DFT results

* Ge5Si4Zr (Imm2, orthorhombic): GGA-PBE cell volume per atom 24.0 Å³/atom
* zinc-blende CdS (F-43m), at 3 GPa: PET-MAD-S 1.6 (machine-learned potential) cell volume per atom 24.2 Å³/atom [observed: CdS (F-43m) at ambient pressure: volume = 24.81 Å³/atom (diffraction)]
* Ge2SbScTe5 (P3m1, trigonal): rev-vdW-DF2 cell volume per atom 29.1 Å³/atom
* intermetallic AuInSn2 (P-6m2, hexagonal): GGA-PBEsol cell volume per atom 25.4 Å³/atom
* ZrCoAs (zirconium cobalt arsenide) (P4/nmm, tetragonal): GGA-PBE cell volume per atom 18.0 Å³/atom
* lonsdaleite-type Sn, input structure in space group P63/mmc: MACE-MPA-0 (machine-learned potential) cell volume per atom 35.6 Å³/atom [observed: Sn (I41/amd): volume = 27.05 Å³/atom (diffraction)]
* WMoO4 (tungsten molybdenum oxide) (Pnc2, orthorhombic): SevenNet-0 (machine-learned potential) (remark: doubtful: it relaxed to a cell whose proportions differ from the given one's by over 8%) cell volume per atom 12.4 Å³/atom
* wurtzite GaN (P63mc): LAK cell volume per atom 11.8 Å³/atom [observed: volume = 11.52 Å³/atom (diffraction)]
* Ba2Si3Ge (C2221): GGA-PBEsol cell volume per atom 25.5 Å³/atom
* GeO6Si2 (C222, orthorhombic), -3% (001) biaxial strain: rigid-ion Morse (force field) cell volume per atom 14.5 Å³/atom
* rock-salt ClCs, pressurized to 2 GPa: GGA-PBE cell volume per atom 39.8 Å³/atom [observed: ClCs (Fm-3m) at ambient pressure: volume = 43.24 Å³/atom (diffraction)]
* Mg4As2S (P4/mmm): PET-OMat-S (machine-learned potential) cell volume per atom 22.2 Å³/atom
* BaSr2Sn3O9 (barium strontium tin oxide) (P-3m1, trigonal): MACE-MPA-0 (machine-learned potential) cell volume per atom 14.1 Å³/atom
* CHfN2Ta2 (P3m1, trigonal): AM05 cell volume per atom 10.9 Å³/atom
* Ge3O8Si (C2, monoclinic): r²SCAN cell volume per atom 14.5 Å³/atom
* GeO8Si3 (Cmmm, orthorhombic): PET-OMat-S (machine-learned potential) cell volume per atom 8.5 Å³/atom
* SSeTi (P3m1, trigonal): PBE+D3(BJ) cell volume per atom 19.3 Å³/atom
* GeSi3Ti3Zr (Pm, monoclinic), -1.5% (001) biaxial strain: PET-OMat-S (machine-learned potential) cell volume per atom 15.8 Å³/atom
* intermetallic W2Mo5 (C2/m, monoclinic): EAM (force field) cell volume per atom 15.8 Å³/atom
* intermetallic CoAg (Cmmm, orthorhombic): EAM (force field) cell volume per atom 14.3 Å³/atom
* Ta3NbO10 (tantalum niobium oxide) (Pm, monoclinic), -1.6% (001) biaxial strain: PET-MAD-S 1.6 (machine-learned potential) cell volume per atom 13.6 Å³/atom
* C2HfN4NbTa4 (P3m1, trigonal): MACE-MPA-0 (machine-learned potential) cell volume per atom 11.2 Å³/atom
* ilmenite-type MgO3Sn (R-3, rhombohedral): PET-OMAD-S (machine-learned potential) cell volume per atom 11.3 Å³/atom
* CdGe2I6 (P-3m1, trigonal): rev-vdW-DF2 cell volume per atom 35.9 Å³/atom
* AgAlO2 (silver aluminum oxide) (R-3m, rhombohedral): GGA-PBE cell volume per atom 10.8 Å³/atom [observed: AgAlO2 (P63/mmc): volume = 11.09 Å³/atom (diffraction)]
* Bi5PSe3Te3 (P3m1): GFN1-xTB (tight binding) cell volume per atom 26.8 Å³/atom
* CeRu2Si2 (cerium ruthenium silicide) (I4/mmm, tetragonal), -2% (100) biaxial strain: GGA-PBEsol cell volume per atom 16.2 Å³/atom [observed: unstrained CeRu2Si2 (I4/mmm): volume = 17.15 Å³/atom (diffraction)]
* intermetallic AgCu4NiSn2 (Amm2, orthorhombic), +1% (100) biaxial strain: GGA-PBEsol cell volume per atom 14.5 Å³/atom
* Zr10Al6O (zirconium aluminum oxide) (P-31m, trigonal), -1.2% (11-20) biaxial strain: PET-MAD-S 1.6 (machine-learned potential) cell volume per atom 19.2 Å³/atom
* CsCl-type LiHg (Pm-3m), -1.5% uniaxial strain along [110]: PET-OMat-S (machine-learned potential) cell volume per atom 18.3 Å³/atom [observed: unstrained LiHg (Pm-3m): volume = 17.76 Å³/atom (diffraction)]
* Ba2HgZnO4 (barium mercury zinc oxide) (P4/mmm, tetragonal), +2% (001) biaxial strain: PBE+D3 cell volume per atom 19.4 Å³/atom
* intermetallic WMo2 (Fmmm, orthorhombic), uniaxial strain ε = +4.5% along [001]: EAM (force field) cell volume per atom 16.1 Å³/atom